Simulation summary

Mo$_2$N (P6$_3$/mmc, no. 194)
functional: PBEsol+DMFT
computed band gap: 0.0 eV
expt.: Mo2N (phase not stated): band gap 0 eV (a metal, no gap)

AgCuAsO4 (I-4)
functional: rev-vdW-DF2
computed band gap: 0.0 eV

Ag$_2$Cu$_3$Al$_2$ (C2/m, no. 12), -1% uniaxial strain parallel to [001]
functional: r2SCAN-L
computed band gap: 0.0 eV

Cd5PbSSe5 (R3), on the lattice of Cd5HgSSe5
functional: r2SCAN0
remark: doubtful: a control may not isolate what it is meant to, or may not be quite as described
computed band gap: 1.9 eV

Hg$_2$Cd$_3$S$_2$Te$_3$ (Imm2, no. 44)
functional: HISS
computed band gap: 1.0 eV

4H-SiC (P63mc), -1.5% biaxial strain in the (10-10) plane
functional: MN12-SX
computed band gap: 3.2 eV
expt.: unstrained SiC (4H, P63mc): band gap 3.26 eV (300 K)

β-cristobalite SiO$_2$ (I$\bar{4}$2d, no. 122), +3% uniaxial strain parallel to [100]
functional: HSE06
computed band gap: 7.4 eV
expt.: unstrained SiO2 (quartz, P3121): band gap 9.0 eV (approximate)

Sc$_4$SnO$_8$ (C2/m, no. 12)
functional: r²SCAN
computed band gap: 4.1 eV

Rb2Cs2Zn4As3P (Cm)
functional: r²SCAN
computed band gap: 0.8 eV

HfW$_2$S$_6$ (P$\bar{3}$1m, no. 162)
functional: LDA
computed band gap: 0.0 eV

CaMg6Sc (P-6m2), on the lattice of CaMg6Y
functional: r2SCAN-L
computed band gap: 0.0 eV

InAl$_3$P$_3$As (Pmm2, no. 25), at a pressure of 3 GPa
functional: WC+SOC
computed band gap: 1.2 eV

CdSe (Fm-3m)
functional: HSE12
remark: doubtful
computed band gap: 0.8 eV
expt.: CdSe (hexagonal, P63mc): band gap 1.75 eV

BeCdSi$_2$P$_4$ (I$\bar{4}$, no. 82)
functional: r²SCAN
remark: doubtful: two programs disagree under PBEsol
computed band gap: 1.6 eV

MgSn$_2$ZnTe$_4$ (C2/m, no. 12)
functional: PBEsol
computed band gap: 0.0 eV

Sr$_2$WO$_5$ (C2/c, no. 15), biaxially strained by -1.2% in the (001) plane
functional: DSH
computed band gap: 5.2 eV
expt.: unstrained Sr2WO5 (Pna21): band gap 4.0 eV (powder, UV-vis diffuse reflectance)

Y$_6$PO$_{12}$ (R$\bar{3}$, no. 148)
functional: HSE06
computed band gap: 0.0 eV

RbCu$_3$Se$_2$ (P$\bar{3}$m1, no. 164)
functional: LDA
computed band gap: 1.1 eV

Cd$_2$HgSe$_2$S (Cm, no. 8)
functional: revTPSS
computed band gap: 0.3 eV

Cu$_2$SiS$_3$ (Imm2, no. 44), biaxially strained by -1.5% in the (010) plane
functional: MS0
computed band gap: 0.6 eV
expt.: unstrained Cu2SiS3 (phase not stated): band gap 2.56 eV

WRuNi$_2$ (I4/mmm, no. 139)
functional: LAK
computed band gap: 0.0 eV

PbSnTeSe (P21/m)
functional: HISS+SOC
computed band gap: 0.6 eV

BaTeS$_2$ (P4mm, no. 99)
functional: HSE06
computed band gap: 0.0 eV

TiMoGe (Pmmn, no. 59)
functional: LDA
computed band gap: 0.0 eV